First-principles data

PBE predicts that Fe<sub>3</sub>NiB<sub>4</sub> in Pm, #6 (+2.4% (010) biaxial strain) has a density of states within about 0.2 eV of the Fermi energy of 0.586 states/eV per atom, a spin polarization near the Fermi level of -48.23 %, a largest local magnetic moment (spin contribution) of 1.168 Bohr magnetons, an E<sub>strain</sub> of 11.36 meV per atom and an average in-plane normal stress (+ tensile, − compressive) of 9.676 GPa.

BLYP gives Mo in Im-3m an elastic stiffness constant C<sub>44</sub> of 80.87 GPa. In the lab, it shows a C44 of 109 GPa (body-centered cubic, quoted earlier experiment).